Computed values

## Sc2LiCu2 (space group I4/mmm)
DFT-PBEsol results
computed electronic band gap: 0.0 eV

## MoN (space group Pnma), -2.4% uniaxial strain along [001]
DFT-HSE06 results
computed electronic band gap: 0.0 eV
experiment: unstrained MoN (hexagonal, ordered, P63mc): band gap = 0 eV (a metal, no gap)

## anti-La2O3-type Mg3N2, +1.5% biaxial strain in the (11-20) plane
r2SCANh results
computed electronic band gap: 2.8 eV
experiment: unstrained Mg3N2 (anti-bixbyite, Ia-3): band gap = 2.8 eV

## AlCuSSe (space group Pc), P1 order with 50% unlike pairs
M05 results
computed electronic band gap: 3.8 eV

## InAl4As4Sb (space group I-4m2), at 2 GPa
DFT-HSE06 results
computed electronic band gap: 1.7 eV

## Ta-Pd-Ir compound Ta3PdIr2 (space group P4/mmm)
DFT-HSE06 results
computed electronic band gap: 0.0 eV

## Pd-Ag-Bi compound Pd5Ag2Bi (space group I4/mmm)
DFT-r2SCAN results
computed electronic band gap: 0.0 eV

## Zn3MgSe3Te (space group Amm2)
r2SCAN-L results
computed electronic band gap: 1.6 eV

## W-Ni-Al compound WNi4Al (space group F-43m), on the lattice of WMn4Al
HSE03 results
computed electronic band gap: 0.0 eV

## Mn-Ga compound MnGa4 (space group Im-3m), +1.5% shear strain between [110] and [001]
HISS results
remark: not the ground state
computed electronic band gap: 0.0 eV
experiment: unstrained MnGa4 (Im-3m): band gap = 0 eV (a metal, no gap)

## potassium magnesium copper oxide (KMgCuO2) (space group P2/c)
DD-PBE0 results
computed electronic band gap: 3.8 eV

## Mg4CdHgSe6 (space group P1)
evGW0@r2SCAN results
computed electronic band gap: 3.0 eV

## BaZnGa2 (space group Cmcm)
HSE12s results
computed electronic band gap: 0.0 eV

## magnesium vanadium oxide (MgVO3) (space group Cmcm), +1.6% biaxial strain in the (100) plane
DFT-HSE06 results
computed electronic band gap: 4.0 eV

## strontium calcium yttrium oxide (SrCaY4O8) (space group F-43m)
DFT (LDA) results
computed electronic band gap: 4.1 eV

## Ta-Mo-Cr compound TaMo6Cr (space group Cmmm)
HISS results
computed electronic band gap: 0.0 eV